Calculations on Fe2C (space group I4/mcm) with DFT (PBEsol) yield a theoretical density of 8.018 g/cm^3, a nearest-neighbor distance averaged over all atoms of 2.085 Å, an a-axis length of 4.775 Å, a unit cell dimension c of 4.494 Å and a mean bond length between the Fe site and its 4 nearest neighbours of 2.085 Å. Experiment gives Fe2C (phase not stated) a density of 7.185 g/cm³ (X-ray).

With MACE-MPA-0+D3(BJ) (machine-learned potential), we obtain for LiO2Cl (space group Cmcm) a V/N of 13.6 Å^3/atom. In the lab, LiO2Cl (P42/ncm) shows a volume of 14.35 Å³/atom (293 K, diffraction).

With r2SCAN meta-GGA, we obtain for Ca5PdCu4 (space group P4/mmm) a V/N of 22.0 Å^3/atom.

With SevenNet-0 (machine-learned potential), we obtain for Ir5Co (space group Cmmm) (remark: without LO-TO splitting) a highest Γ-point phonon frequency of 185 cm^-1.

With HSE06+D3(BJ), we obtain for VI3 (space group C2/m) (remark: doubtful: it includes the strain energy of another functional's geometry) a ΔEf of -1.14 eV atom⁻¹. In the lab, VI3 (BiI3 type, R-3) shows a formation enthalpy of -67 kcal/mol (298 K).

With DFT (PBEsol), we obtain for Au2CuSn (space group R3m) (remark: without LO-TO splitting) a highest Γ-point phonon frequency of 188 cm^-1.

With PBE0-1/3, we obtain for HgCdSeTe (space group Pmm2) (Pmm2-type order, 67% pairs of dissimilar atoms) (remark: doubtful: it includes the strain energy of another functional's geometry) a configurational energy (P-4m2 ordering taken as zero) of 2.980 meV/atom.

With r2SCAN meta-GGA, we obtain for a sheet of TaSSe (uniaxial Δa/a0 = +3% at fixed transverse dimensions, with a the shortest lattice vector) a theoretical VBM–CBM gap of 0.00 eV.

With r2SCAN meta-GGA, we obtain for Pb8Se5STe2 (space group F222) a V/N of 30.5 Å^3/atom.

With MVS, we obtain for Zn2Hg2SSe3 (space group P3m1) an electron effective mass m* of 0.14 m_0.

Calculations on YVO4 (space group I4_1/amd) (-1% (100) biaxial strain) with HSE06 hybrid DFT yield a V/N of 13.1 Å^3/atom. In the lab, unstrained YVO4 (I41/amd) shows a volume of 13.28 Å³/atom (diffraction).

Calculations on GdHgAsO (space group P4/nmm) with LC-ωPBE yield a net magnetization of 1.75 μB/atom.

Calculations on Ba2CoZnN (space group P4/mmm) with r2SCAN meta-GGA yield an a-axis length of 5.789 Å, a unit cell dimension c of 3.527 Å, a theoretical density of 5.800 g/cm^3 and a nearest-neighbor distance averaged over all atoms of 2.541 Å.

With HSE06 hybrid DFT, we obtain for YPd5Al2 (space group I4/mmm) (remark: doubtful: it includes the strain energy of another functional's geometry) a ΔEf of -1.13 eV atom⁻¹.

Calculations on double perovskite NaLa2TaO6 (+1.5% [010]/[001] shear strain) with HSE06 hybrid DFT yield a theoretical min. direct gap of 5.876 eV, a ΔE vs. the undeformed cell of 0.651 meV/atom and a σ_shear of 0.997 GPa.

With AM05, we obtain for Ni2Cu3 (space group Immm) (remark: doubtful) a spin polarization near the Fermi level of -15.55 %.